At the PBEsol level, AlBP<sub>2</sub> [#160] (at a pressure of 6 GPa) shows an atomic volume of 15 Å³ per atom.
At the PBEsol level, Sr4S2BrCl3 [Cm] shows an atomic volume of 30 Å³ per atom.
According to HSE06+D3(BJ), As<sub>4</sub>Se<sub>5</sub> [#11] has an atomic volume of 26 Å³ per atom.
At the AM05 level, Heusler MnCo<sub>2</sub>Si shows an atomic volume of 11 Å³ per atom. Experiment gives MnCo2Si (Fm-3m) a volume of 11.09 Å³/atom (diffraction).
At the r2SCAN level, Pb<sub>3</sub>InO [#221] shows an atomic volume of 25 Å³ per atom.
According to HISS+SOC, Rb<sub>2</sub>Au<sub>2</sub>HfS<sub>4</sub> [#21] has an atomic volume of 27 Å³ per atom.
According to PET-OMAD-S (machine-learned potential), Cu<sub>3</sub>Si<sub>2</sub> [#12] has an atomic volume of 12 Å³ per atom.
According to PET-OMat-S (machine-learned potential), Sc<sub>3</sub>Hf<sub>2</sub>ZrNi<sub>6</sub> [#12] has an atomic volume of 16 Å³ per atom.